r²SCAN gives ZnSnF6 in P-31c a rigidity modulus of 29.3 GPa, an E of 70.2 GPa, a Poisson's coefficient ν of 0.20, a mass density of 4.79 g/cm3, a bulk modulus B of 36.2 GPa and an A^U of 0.81.

r²SCAN predicts that SrPdAg4 in P-6m2 has a rigidity modulus of 31.3 GPa, an E of 83.1 GPa, a Poisson's coefficient ν of 0.33, a mass density of 8.32 g/cm3, a bulk modulus B of 79.8 GPa and an A^U of 0.08.

r²SCAN predicts that Sc12Cu6Ag in Im-3 has a rigidity modulus of 29.4 GPa, an E of 78.2 GPa, a Poisson's coefficient ν of 0.33, a mass density of 4.55 g/cm3, a bulk modulus B of 76.4 GPa and an A^U of 0.00.

r²SCAN gives Ho(SeO3)Cl in Pnma a rigidity modulus of 23.1 GPa, an E of 59.3 GPa, a Poisson's coefficient ν of 0.28, a mass density of 4.95 g/cm3, a bulk modulus B of 35.3 GPa and an A^U of 5.4.

r²SCAN predicts that La2Cu4GaAl in P-3m1 has a rigidity modulus of 18.7 GPa, an E of 52.1 GPa, a Poisson's coefficient ν of 0.39, a mass density of 6.63 g/cm3, a bulk modulus B of 77.5 GPa and an A^U of 9.1.

r2SCAN+rVV10 gives CaTe2 in I4/mcm a rigidity modulus of 24.7 GPa, an E of 61.7 GPa, a Poisson's coefficient ν of 0.25, a mass density of 5.28 g/cm3, a bulk modulus B of 40.1 GPa and an A^U of 1.8.

r²SCAN predicts that LaCr4Al8 in I4/mmm has a rigidity modulus of 81.5 GPa, an E of 189 GPa, a Poisson's coefficient ν of 0.16, a mass density of 4.27 g/cm3, a bulk modulus B of 92.5 GPa and an A^U of 0.10.

r2SCAN+rVV10 predicts that KPt2Te3 in R-3m has a rigidity modulus of 15.7 GPa, an E of 40.4 GPa, a Poisson's coefficient ν of 0.28, a mass density of 7.67 g/cm3, a bulk modulus B of 26.6 GPa and an A^U of 1.7.

r2SCAN+rVV10 gives SiSb in C2/m a rigidity modulus of 19.8 GPa, an E of 48.1 GPa, a Poisson's coefficient ν of 0.21, a mass density of 4.44 g/cm3, a bulk modulus B of 18.7 GPa and an A^U of 4.4.

r2SCAN+rVV10 gives AlSiSe3 in P-31m a rigidity modulus of 21.3 GPa, an E of 53.5 GPa, a Poisson's coefficient ν of 0.26, a mass density of 4.25 g/cm3, a bulk modulus B of 26.7 GPa and an A^U of 8.8.

r²SCAN predicts that ordered CuGa0.5Al1.5 in P-4m2 has a rigidity modulus of 57.8 GPa, an E of 147 GPa, a Poisson's coefficient ν of 0.27, a mass density of 4.91 g/cm3, a bulk modulus B of 105 GPa and an A^U of 0.16.

r²SCAN gives CaPdPt in Imma a rigidity modulus of 51.7 GPa, an E of 136 GPa, a Poisson's coefficient ν of 0.32, a mass density of 10.1 g/cm3, a bulk modulus B of 126 GPa and an A^U of 0.31.

r²SCAN predicts that SrCaCuGa in Amm2 has a rigidity modulus of 14.6 GPa, an E of 38.6 GPa, a Poisson's coefficient ν of 0.32, a mass density of 3.94 g/cm3, a bulk modulus B of 35.5 GPa and an A^U of 0.42.

r²SCAN gives Gd2Te4O11 in C2/c a rigidity modulus of 39.0 GPa, an E of 95.9 GPa, a Poisson's coefficient ν of 0.23, a mass density of 6.56 g/cm3, a bulk modulus B of 53.3 GPa and an A^U of 1.1.

r²SCAN gives K3Mg20In14 in Pm-3m a rigidity modulus of 26.7 GPa, an E of 65.8 GPa, a Poisson's coefficient ν of 0.23, a mass density of 3.98 g/cm3, a bulk modulus B of 41.0 GPa and an A^U of 0.00.

r²SCAN predicts that HfZr2Ir2PdAl3 in Amm2 has a rigidity modulus of 61.9 GPa, an E of 166 GPa, a Poisson's coefficient ν of 0.34, a mass density of 9.95 g/cm3, a bulk modulus B of 168 GPa and an A^U of 2.6.

r²SCAN predicts that ordered Ta0.75Nb0.25 in P4/mmm has a rigidity modulus of 57.7 GPa, an E of 158 GPa, a Poisson's coefficient ν of 0.37, a mass density of 14.6 g/cm3, a bulk modulus B of 196 GPa and an A^U of 0.01.

r²SCAN gives MgTiPtZn in F-43m a rigidity modulus of 56.5 GPa, an E of 150 GPa, a Poisson's coefficient ν of 0.32, a mass density of 9.12 g/cm3, a bulk modulus B of 140 GPa and an A^U of 4.8.

r²SCAN predicts that Zr6CoSb2 in P-62m has a rigidity modulus of 70.6 GPa, an E of 178 GPa, a Poisson's coefficient ν of 0.26, a mass density of 7.38 g/cm3, a bulk modulus B of 122 GPa and an A^U of 0.08.

r²SCAN predicts that NiRhCu2 in P4mm has a rigidity modulus of 74.0 GPa, an E of 197 GPa, a Poisson's coefficient ν of 0.33, a mass density of 10 g/cm3, a bulk modulus B of 193 GPa and an A^U of 2.0.

r²SCAN predicts that EuNi2Ga3 in Cmcm has a rigidity modulus of 50.9 GPa, an E of 131 GPa, a Poisson's coefficient ν of 0.28, a mass density of 8.06 g/cm3, a bulk modulus B of 98.1 GPa and an A^U of 0.32.

r2SCAN+U predicts that BaYFe4O7 in P21 has a rigidity modulus of 37.9 GPa, an E of 103 GPa, a Poisson's coefficient ν of 0.35, a mass density of 5.16 g/cm3, a bulk modulus B of 115 GPa and an A^U of 0.26.

r²SCAN predicts that NaYP2O7 in P21 has a rigidity modulus of 25.5 GPa, an E of 62.0 GPa, a Poisson's coefficient ν of 0.22, a mass density of 3.10 g/cm3, a bulk modulus B of 30.8 GPa and an A^U of 1.7.

r2SCAN+U gives Mg2FeRuO6 in R3 a rigidity modulus of 89.8 GPa, an E of 231 GPa, a Poisson's coefficient ν of 0.29, a mass density of 4.89 g/cm3, a bulk modulus B of 181 GPa and an A^U of 0.08.

r²SCAN predicts that ordered CaGe0.5Si0.5 in P21/m has a rigidity modulus of 39.9 GPa, an E of 96.1 GPa, a Poisson's coefficient ν of 0.20, a mass density of 3.11 g/cm3, a bulk modulus B of 54.1 GPa and an A^U of 0.12.

r²SCAN predicts that Ba2Zn3 in Immm has a rigidity modulus of 9.6 GPa, an E of 25.7 GPa, a Poisson's coefficient ν of 0.34, a mass density of 5.25 g/cm3, a bulk modulus B of 26.4 GPa and an A^U of 6.4.

r²SCAN predicts that BiCdS2Br in C2/m has a rigidity modulus of 20.5 GPa, an E of 52.2 GPa, a Poisson's coefficient ν of 0.28, a mass density of 6.08 g/cm3, a bulk modulus B of 37.8 GPa and an A^U of 0.44.

r²SCAN gives Zn2BeO3 in Imm2 a rigidity modulus of 65.5 GPa, an E of 174 GPa, a Poisson's coefficient ν of 0.33, a mass density of 5.25 g/cm3, a bulk modulus B of 166 GPa and an A^U of 1.2.

r²SCAN gives YNiRu2B in P4/mmm a rigidity modulus of 98.2 GPa, an E of 251 GPa, a Poisson's coefficient ν of 0.28, a mass density of 8.62 g/cm3, a bulk modulus B of 189 GPa and an A^U of 0.33.

r²SCAN predicts that Co(IO3)2 in P21 has a rigidity modulus of 21.5 GPa, an E of 54.1 GPa, a Poisson's coefficient ν of 0.26, a mass density of 5.12 g/cm3, a bulk modulus B of 27.9 GPa and an A^U of 2.6. As measured, it has a bulk modulus of 29.8 GPa (powder, high-pressure X-ray diffraction). As measured, Co(IO3)2 (phase not stated) has a density of 4.931 g/cm³ (298 K).

r2SCAN+rVV10 predicts that C2H5CdN3O5S in P-1 has a rigidity modulus of 9.9 GPa, an E of 26.1 GPa, a Poisson's coefficient ν of 0.32, a mass density of 2.62 g/cm3, a bulk modulus B of 21.5 GPa and an A^U of 7.0.

r²SCAN gives Ca4GeN4 in P21/c a rigidity modulus of 53.4 GPa, an E of 134 GPa, a Poisson's coefficient ν of 0.25, a mass density of 3.47 g/cm3, a bulk modulus B of 90.1 GPa and an A^U of 0.47.